Calculated properties

Compound & Symmetry & System & Method & Result & experiment \\
\hline
zinc blende CuCl & F4̄3m & - & HSE06 hybrid DFT & calculated band gap 2.41 eV & band gap = 3.31 eV \\
skutterudite CoAs₃ & - & - & r2SCAN+rVV10 & magnetic moment 0.00 μB/atom & - \\
Cs₂AgAuBr₆ & I4/mmm & - & DFT (PBE) & volume 36.8 Å³/atom & - \\
Ge & P63/mcm & - & DFT (PBE) & volume 19.3 Å³/atom & Ge (Fd-3m): volume = 22.63 Å³/atom (diffraction) \\
TiFeRuGe & F-43m & - & r2SCAN meta-GGA & calculated least direct gap 0.45 eV & - \\
MnCoB & Pmma & - & r2SCAN meta-GGA & density 7.45 g/cm³; energy above competing phases -42 meV/atom; cohesive energy 5.09 eV/atom; states at Fermi level 0.34 per eV per atom & - \\
LaNiSi & I4₁md & - & r2SCAN meta-GGA & formation energy -0.73 eV/atom & - \\
Ca₂MgAg & Fm3̄m & - & r2SCAN meta-GGA & magnetic moment 0.00 μB/atom & - \\
LiOsO₂F₂ & P2/c & - & r2SCAN meta-GGA & density 6.73 g/cm³; energy above competing phases 85 meV/atom; cohesive energy 4.78 eV/atom & - \\
TlPaF₆ & P6₃/mmc & - & r2SCAN meta-GGA & formation energy -3.52 eV/atom & - \\
CaCO₃ & R32 & - & optB86b-vdW & density 2.67 g/cm³; energy above competing phases 24 meV/atom & CaCO3 (calcite, R-3c): density = 2.7 g/cm³ \\
AgI & Fm-3m & - & r2SCAN+rVV10 & volume 28.0 Å³/atom & AgI (P6mm): volume = 34.45 Å³/atom (diffraction) \\
NiMn₂F₆ & P4₂/mnm & transition: Néel & r2SCAN+U fit to orders & mean-field Néel temperature by the fit to orders 90 K; Curie-Weiss temperature by the fit to orders -73 K; magnon bandwidth by the fit to orders 27 meV; magnon speed by the fit to orders 2.3 km/s & - \\
half-Heusler MnCoSb & F-43m & - & r2SCAN meta-GGA & formation energy -0.14 eV/atom & - \\
TaRu₃C & Pm3̄m & - & r2SCAN meta-GGA & volume 13.1 Å³/atom & - \\
SmAg₆In & Fm3̄m & - & r2SCAN meta-GGA & volume 19.6 Å³/atom & - \\
Cs₂RuO₂Cl₄ & I4/mmm & - & DFT (PBE) & volume 31.6 Å³/atom & - \\
PbF2 & P4/nmm & - & DFT (PBE) & volume 16.4 Å³/atom & PbF2 (Fm-3m): volume = 17.38 Å³/atom (diffraction) \\
CoICl & Pna2₁ & - & r2SCAN+U & formation energy -0.66 eV/atom & - \\
clinocervantite (SbO₂) & - & - & PBEsol, quasi-harmonic to first order & mean linear thermal expansion at 300 K by PBEsol 9.5 10⁻⁶/K; mean linear thermal expansion from 300 to 1000 K by PBEsol 11.1 10⁻⁶/K; mean Grüneisen parameter at 300 K by PBEsol 0.88 & - \\
RbRuBr6 & R-3m & - & r2SCAN+rVV10 & largest atomic moment 1.78 μB; magnetisation 0.00 T; lead of parallel spins over the best other order -23.6 meV per magnetic atom & - \\
Cs2InCl5 & Pnma & - & r2SCAN+rVV10 & density 3.72 g/cm³; energy above competing phases 3 meV/atom; cohesive energy 3.34 eV/atom & - \\
CsNaBiSb & P2₁2₁2₁ & - & r2SCAN+rVV10 & shear modulus 5 GPa; Young's modulus 13 GPa & - \\
LaAuN & C2/m & - & r2SCAN+rVV10 & formation energy -0.95 eV/atom & - \\
CdTe & P4/nmm & - & DFT (PBE) & volume 35.9 Å³/atom & CdTe (F-43m): volume = 34.01 Å³/atom (diffraction) \\
Na₂O & P4/nmm & - & r2SCAN meta-GGA & calculated band gap 2.47 eV & - \\
LuPt₂ & P6₃/mmc & - & DFT (PBE) & density 16.96 g/cm³; cohesive energy 6.11 eV/atom; states at Fermi level 0.35 per eV per atom & - \\
BaAu₂H₈ & I4/mmm & - & r2SCAN meta-GGA & formation energy -0.07 eV/atom & - \\
CuNi₄O₅ & C2 & - & r2SCAN meta-GGA & magnetic moment 0.00 μB/atom & - \\
AgCd₂InSe₄ & Pmn2₁ & - & HSE06 hybrid DFT & calculated least direct gap 1.29 eV & - \\
Gd2S3 & Pnma & - & DFT (PBE) & magnetic moment 0.00 μB/atom & - \\
MnCrVS₃ & Cc & - & r2SCAN meta-GGA & largest altermagnetic splitting 0.34 eV; mean altermagnetic splitting 0.069 eV; lead of the best altermagnetic order over the best other 2.7 meV per magnetic atom & - \\